| crystal | space group | system | functional | remark | result | measured |
|---|---|---|---|---|---|---|
| Ge2Sb2O9 | C2/c, No. 15 | - | r2SCAN | - | r2SCAN-calculated ε_inf 4.33 | - |
| zincite (ZnO) | - | (10-10)-oriented surface | r²SCAN+rVV10 | - | electron affinity E_ea calculated with a semilocal XC functional 5.02 eV; semilocal ionization energy 6.21 eV | electron affinity 4.6 eV ((10-10) face), ionisation energy 7.82 eV ((10-10) face) |
| Ti3Co4Sb3 (titanium cobalt antimonide) | Imm2, No. 44 | - | r2SCAN | - | theoretical density 7.90 g/cm3; formation energy with respect to competing phases 128 meV atom⁻¹; cohesive energy of the solid 4.52 eV per atom; total DOS at the Fermi energy 0.25 per eV per atom | - |
| CeHf3O8 (cerium hafnium oxide) | P1, No. 1 | - | r2SCAN | - | theoretical density 9.43 g/cm3; formation energy with respect to competing phases 56 meV atom⁻¹; cohesive energy of the solid 7.54 eV per atom | - |
| TaNbV16N18 | Amm2 | - | r2SCAN | - | heat of formation -1.3 eV per atom | - |
| TiO2 (titanium oxide) | Pm-3m, No. 221 | (211)-oriented surface | r²SCAN+rVV10 | - | specific surface energy 1.3 J/m2 | TiO2 (rutile, P42/mnm): mean surface energy 2.2 J/m² (surface enthalpy) |
| RhAu2Al2 intermetallic | I4/mmm, No. 139 | - | r2SCAN | - | theoretical density 12.12 g/cm3; formation energy with respect to competing phases 35 meV atom⁻¹; cohesive energy of the solid 4.52 eV per atom; total DOS at the Fermi energy 0.29 per eV per atom | - |
| rhombohedral perovskite PrAlO3 | - | - | r2SCAN | 4f levels left out | computed band gap 4.5 eV | - |